First-principles data

MnCoF4 (Cmmm, No. 65) was studied in CHGNet 0.3.0 (machine-learned potential), where its K_0 equals 75 GPa.
Within SevenNet-l3i5+D3(BJ) (machine-learned potential), wurtzite ZnS (P63mc, No. 186) (started as wurtzite) is found to have a K_0 of 75 GPa. In experiments on it, the bulk modulus is 76 GPa (single crystal).